U$_3$Si$_2$B$_2$ (space group I4/mmm) / r²SCAN (remark: doubtful: it includes the strain energy of another functional's geometry) / energy of formation -0.09 eV/atom
La$_2$PdNiBi$_2$ (space group P$\bar{6}$m2) / PET-OMat-S (machine-learned potential) (remark: without LO-TO splitting) / top optical phonon 170 cm-1
Sn$_6$H$_{12}$N$_3$OP (space group R3m) / rVV10 (remark: doubtful) / hole mass (harmonic mean over directions) 7.629 m_e
La$_2$O$_3$ (space group Pnma), +1% biaxial strain in the (100) plane / r²SCAN / hole mass (harmonic mean over directions) 2.485 m_e / energy relative to the unstrained cell 1.611 meV/atom / mean in-plane stress, positive in tension 1.778 GPa
rhombohedral Ba$_2$BiSbO$_6$ / GGA-PBEsol (remark: doubtful: the cell is unstable against strain in DFT) / elastic constant C11 -26.62 GPa / elastic constant C12 337.1 GPa / elastic constant C13 91.66 GPa / elastic constant C33 186.1 GPa / elastic constant C44 -217.3 GPa
MgAl10O16 (space group R3m), +1.6% uniaxial strain along [1-100] / HSE / calculated smallest direct gap 6.611 eV / energy relative to the unstrained cell 2.264 meV/atom / uniaxial stress, positive in tension 5.154 GPa
Sc2Si4O11 (space group P-1), at 6 GPa / MGGAC / hole mass (harmonic mean over directions) 2.540 m_e
Cu3AgPb2Te6 (space group P1), +3% uniaxial strain along [001], other dimensions held / GGA-PBEsol / density of states within about 0.4 eV of the Fermi level 0.561 states/eV per atom / energy relative to the unstrained cell 5.744 meV/atom / uniaxial stress, positive in tension 1.900 GPa
Hf$_2$MnIr$_2$NiAl$_2$ (space group P$\bar{4}$m2), on the lattice of Ti2MnIr2NiAl2 / r²SCAN / elastic constant C33 399.0 GPa / elastic constant C44 136.0 GPa / Poisson's ratio (Hill average) 0.338 / longitudinal speed of sound in a polycrystal 5.676 km/s / transverse speed of sound in a polycrystal 2.811 km/s / elastic Debye temperature 395.8 K
EuNi$_4$Sb$_2$ (space group I4/mcm) / MACE-MPA-0 (machine-learned potential) (remark: without LO-TO splitting) / top optical phonon 227 cm-1
CsTmS2 (space group R-3m), +2% biaxial strain in the (0001) plane / GGA-PBEsol / largest spin moment on one atom 1.633 μB / mean in-plane stress, positive in tension 1.485 GPa
Fe$_4$CoAl$_5$ (space group P4/mmm) / MACE-MPA-0 (machine-learned potential) / shear modulus (Hill average) 101.5 GPa / Young's modulus (Hill average) 249.9 GPa / elastic constant C11 236.7 GPa / elastic constant C12 118.9 GPa / elastic constant C13 112.8 GPa / elastic constant C33 233.7 GPa
Ta$_2$Si$_5$C$_7$ (space group R3m) / r²SCAN / volume 11.5 Å³/atom
orthorhombic FeS$_2$ / r²SCAN / lattice constant a 4.428 Å / lattice constant b 5.401 Å / lattice constant c 3.380 Å / density 4.929 g/cm³ / mean distance to the nearest neighbour 2.213 Å / shortest distance from Fe to its first shell of neighbours 2.227 Å; vs experiment: a = 4.447, b = 5.429, c = 3.385 Å (marcasite, single crystal, 160 K, Pnnm setting, single-crystal X-ray diffraction, on the paper's own axes), density = 4.85 g/cm³ (marcasite)
CdBe$_4$SSe$_4$ (space group R3m) / r²SCAN / hole mass (harmonic mean over directions) 0.547 m_e
C$_{34}$H$_{26}$ (space group P$\bar{1}$), at 1.5 GPa / rVV10 (remark: without LO-TO splitting) / top optical phonon 3141 cm-1
Sc$_5$TiRu$_8$In$_2$ (space group P2/m) / optB86b-vdW (remark: doubtful: it includes the strain energy of another functional's geometry) / energy of formation -0.43 eV/atom
PdTl2F5 (space group P4/mmm) / vdW-DF-cx (remark: doubtful: it includes the strain energy of another functional's geometry) / energy of formation -1.68 eV/atom
Fe$_3$Al$_2$Ga (space group P$\bar{3}$m1) / r²SCAN / density of states within about 0.2 eV of the Fermi level 0.757 states/eV per atom / spin polarisation near the Fermi level -53.87 % / largest spin moment on one atom 2.372 μB
Na$_2$MoF$_6$ (space group P$\bar{3}$1m), +1.5% biaxial strain in the (10-10) plane / PET-OMat-S (machine-learned potential) / volume 14.5 Å³/atom
MnFeCo$_3$Ni$_3$ (space group Cmmm) / GGA-PBEsol / net moment 1.36 μB/atom
Cu$_3$AsSSe$_3$ (space group Cm) / MN15-L / density of states within about 0.2 eV of the Fermi level 0.162 states/eV per atom
ordered Ge$_{1.5}$Si$_{1.5}$C$_4$ (space group R3m) / r²SCAN / hole mass (harmonic mean over directions) 0.511 m_e
LaNiRhSn$_2$ (space group P4/nmm) / r²SCAN / density of states within about 0.2 eV of the Fermi level 0.480 states/eV per atom
LaCuCdAs$_2$ (space group P3m1) / DFT-LDA / energy of formation -0.65 eV/atom
Nb$_4$VRh$_5$ (space group P4/mmm) / BEEF-vdW / density of states within about 0.2 eV of the Fermi level 0.926 states/eV per atom
MgScAl$_6$ (space group P4/mmm) / GGA-PBEsol / energy of formation -0.21 eV/atom
C2H4O2SSe (space group Pc), at 1.5 GPa / HSE06+D3(BJ) / volume 10.6 Å³/atom; vs experiment: C2H4O2SSe (Pc) at ambient pressure: volume = 11.87 Å³/atom (173 K, diffraction)
Fe$_3$Co$_4$Pt$_3$ (space group P3m1) / EAM (force field) / shear modulus (Hill average) 49.86 GPa / Young's modulus (Hill average) 136.9 GPa / elastic constant C11 245.9 GPa / elastic constant C12 171.4 GPa / elastic constant C13 127.4 GPa / elastic constant C33 276.7 GPa
BeAg2HfS4 (space group I-42m, tetragonal) / DFT-LDA (remark: doubtful) / mean electron mass 3.10 m_e
L12 PdCu$_3$, +1.5% uniaxial strain along [110] / GGA-PBEsol / volume 12.3 Å³/atom; vs experiment: unstrained PdCu3 (Pm-3m): volume = 12.56 Å³/atom (diffraction)
CClF$_3$ (space group Cmc2$_1$), at 3 GPa / rVV10 / calculated band gap 6.42 eV